rhombohedral Mg$_{2}$SnGeO$_{6}$ in R3
functional: DFT (PBE)
remark: doubtful: it includes the strain energy of another functional's geometry
ΔH$_{f}$: -2.03 eV/atom

monoclinic PtSSe in P2$_{1}$/m, neutral sulfur-site vacancy (VS), 24-atom cell
functional: PBE+D3(BJ)
average outward displacement of the defect's nearest neighbors: -0.008 angstrom
greatest distance moved by any host atom: 0.082 angstrom

CdAlGaSe4 in I-4
functional: DFT (PBEsol)
incompressibility: 37 GPa

monoclinic In$_{3}$Al$_{2}$PAs$_{4}$ in Cm
functional: PBEsol+D3(BJ)
remark: doubtful: it includes the strain energy of another functional's geometry
ΔH$_{f}$: -0.21 eV/atom

C in R-3m, O substituting for C (site 2 of 2), 1 in 64
functional: HSEsol
theoretical ε(lowest unoccupied) − ε(highest occupied): 0.180 eV

tetragonal LiAgGa$_{2}$Te$_{4}$ in I-4
functional: DFT-LDA
remark: doubtful: it includes the strain energy of another functional's geometry
energy relative to the composition-weighted average of AgGaTe$_{2}$ and LiGaTe$_{2}$ in their I-42d forms: -0.962 meV/atom

WMoS$_{4}$, isolated sheet
functional: HSEsol
remark: doubtful: the step to a band edge, which was taken from another method's bands, may not hold here
theoretical electronic band gap: 0.26 eV

Pt, neutral interstitial nitrogen (N$_{i}$), 27-atom cell, from the pure elements
functional: r2SCAN meta-GGA
energy of formation: 2.31 eV

rhombohedral Li$_{2}$TaNbO$_{6}$ in R3, neutral oxygen-site vacancy (VO) (site 1 of 2), 40-atom cell
functional: DFT (PBEsol)
average outward displacement of the defect's nearest neighbors: 0.053 angstrom
greatest distance moved by any host atom: 0.129 angstrom

cubic Laves phase CaAl$_{2}$
functional: DFT (PBEsol)
density of states N(E) averaged over approximately E$_{F}$ ± 0.4 eV: 0.517 states/eV per atom

monoclinic In$_{2}$GaAsP$_{2}$(010) slab in Cc, 12.3 Å film
functional: DFT-LDA
IP: 5.20 eV

rhombohedral Ga$_{2}$TeSe in R3m, isolated sheet, 3 layers
functional: PBE+rVV10L
theoretical direct gap E$_{g}$,dir: 0.620 eV
experimental value: GaTe0.5Se0.5 (alloy, monoclinic, C2/m): band gap = 1.8 eV (nanostructure, photoluminescence)

monoclinic InBiSb$_{2}$Se$_{2}$Te$_{4}$ in Pm
functional: r2SCAN meta-GGA
remark: doubtful: the gap is so narrow that the bands may be inverted
conduction-band effective mass: 0.29 m0

Bi2Te3 in R-3m, sheet, 3 layers
functional: DFT-LDA
IP: 5.18 eV
experimental value: Bi2Te3 (R-3m): ionisation energy = 5.3 eV (photoemission threshold)

rhombohedral Ca$_{2}$HfZrS$_{6}$ in R3, neutral calcium self-interstitial (Ca$_{i}$), 30-atom cell
functional: r2SCAN meta-GGA
theoretical largest energy gap near the Fermi level: 1.806 eV
theoretical ε(lowest unoccupied) − ε(highest occupied): 0.152 eV

tetragonal K$_{2}$AlF$_{5}$ in P4/mmm
functional: PET-MAD-S 1.6 (machine-learned potential)
ΔH$_{f}$: -3.55 eV/atom

TiPS3 in R-3, sheet, 2 layers
functional: DFT-LDA
remark: doubtful
DOS at E$_{F}$: 0.707 states/eV per atom
maximum local spin moment: 0.004 Bohr magnetons

orthorhombic CoPd$_{2}$Ni in Pmmm
functional: PET-OMat-S (machine-learned potential)
ΔH$_{f}$: 0.04 eV/atom

orthorhombic HfSnO$_{4}$(010) slab in Pnc2, 9.8 Å film
functional: r2SCAN meta-GGA
electron affinity (EA): 4.99 eV

AuBr, bromine-site iodine (IBr) in a sheet, 1 in 18
functional: HSE06 hybrid DFT
remark: doubtful
electron affinity (EA): 2.85 eV

rhombohedral PbCdTe$_{2}$ in R-3m, neutral lead self-interstitial (Pb$_{i}$), 28-atom cell, from the pure elements
functional: DFT-LDA
remark: doubtful: it includes the strain energy of another functional's geometry
energy of formation: 0.32 eV

monoclinic Zr$_{2}$Ti$_{3}$N$_{5}$(100) slab in C2/m, 13.5 Å film
functional: DFT (PBE)
workfunction: 3.62 eV

Na2WO4 in Fd-3m, neutral Na-on-W antisite, 56-atom cell
functional: DFT (PBEsol)
total spin magnetic moment of the cell: 5 Bohr magnetons
maximum local spin moment: 1.022 Bohr magnetons

orthorhombic In$_{2}$AlBSb$_{4}$ in Pmm2
functional: r2SCAN meta-GGA
mean atomic volume: 29.0 Å^3/atom